Computed values

| crystal | space group | system | observed | theory | volume [Å³ per atom] |
|---|---|---|---|---|---|
| L10 FeNi | P4/mmm | +0.75% [110] uniaxial strain | unstrained FeNi (P4/mmm): volume 11.49 Å³/atom (diffraction) | MEAM (force field) | 12 |